DFT results

DFT-PBE gives PbSi6C4Ge3 in R3m a formation energy of 0.2 eV per atom. DFT-PBEsol predicts that ZnN4H8Br2 in C2/m has a volume of 10 Å³ per atom. DFT-PBE gives stannite SnMnCu2S4 (+1.5% uniaxial strain along [100], other dimensions held) a magnetic moment of 0.6 μB per atom. In the lab, unstrained SnMnCu2S4 (I-42m) shows a saturation moment per atom of 0.5875 μB (in a saturating field, 1.4 K, vibrating-sample magnetometry). optB88-vdW gives TaTiHfN3 in #164 a density of states within about 0.4 eV of the Fermi level of 0.401 states/eV per atom. PET-MAD-S 1.6 (machine-learned potential) gives Nb3AsP2 in #8 (Cm order with 50% unlike pairs) an energy relative to the Cm order with 25% unlike pairs of 3.213 meV/atom. SevenNet-l3i5 (machine-learned potential) gives MoTaHf2Si4 in #25 (remark: doubtful: it relaxed to a cell whose proportions differ from the given one's by over 8%) a shear modulus (Hill average) of 47.14 GPa and a Young's modulus (Hill average) of 127.5 GPa. DFT-PBEsol gives Al2ScB2N5 in #160 (remark: without LO-TO splitting) a highest zone-center phonon of 1136 cm⁻¹. DFT-r2SCAN gives Zn3Hg3SeTe5 in #156 (+1.5% biaxial strain in the (0001) plane) a lattice constant a of 4.487 Å, a lattice constant c of 21.75 Å, a density of 6.634 g/cm³, a mean distance to the nearest neighbour of 2.690 Å, a shortest distance from Hg to its first shell of neighbours of 2.674 Å and a longest distance from Hg to its first shell of neighbours of 2.822 Å.